Formula; Symmetry; Case; Theory; Remark; Result; lab value
Ir₂NiGa; P4/mmm; -; DFT-HSE06; -; "average DOS within approximately ±0.2 eV of the Fermi level 0.527 states/eV per atom; average band velocity magnitude at E_F 4.514 10⁵ m/s; shear modulus (VRH average) 102.1 GPa; Young's modulus E in the Hill approximation 273.1 GPa; elastic stiffness coefficient c11 473.7 GPa; elastic stiffness coefficient c12 114.7 GPa"; -
rock-salt TiN; -; -; DFT (LDA); -; "average DOS within approximately ±0.2 eV of the Fermi level 0.413 states/eV per atom; average band velocity magnitude at E_F 7.140 10⁵ m/s"; -
alpha-PbO2-type TiO₂; -; sheared by +5.4% between the [001] and [100] axes; r2SCAN+D3(BJ)-ATM; -; "lowest optical phonon frequency at Γ (imaginary shown as negative) 147.2 1/cm; mean high-frequency relative permittivity 6.715; long-wavelength refractive index n_∞ averaged over polarisation directions 2.591"; "unstrained TiO2 (anatase, I41/amd): refractive index = 2.55 (visible); unstrained TiO2 (rutile, P42/mnm): electronic permittivity = 7"
LiRhS₂; P-3m1; -; r2SCAN+D3(BJ); without LO-TO splitting; highest-frequency Γ mode without LO–TO splitting 338 1/cm; -
SrGa₂Se₂Te₂; Cccm; -; PET-OMAD-S (machine-learned potential); -; cell volume per atom 29.2 Å3/atom; -
Sr₂Bi₂S₅; C2/m; -; r2SCAN+D3(BJ)-ATM; -; "mean high-frequency relative permittivity 8.267; long-wavelength refractive index n_∞ averaged over polarisation directions 2.875"; -
rhombohedral Sb2Te3; R-3m; +1.2% shear strain between [1-100] and [11-20]; r2SCAN+D3(BJ); -; calculated bandgap energy 0.27 eV; unstrained Sb2Te3 (R-3m): band gap = 0.28 eV
RhAl; P4/mmm; -; DFT-r2SCAN; -; electrical resistivity at 300 K 4.1 μΩ-cm; -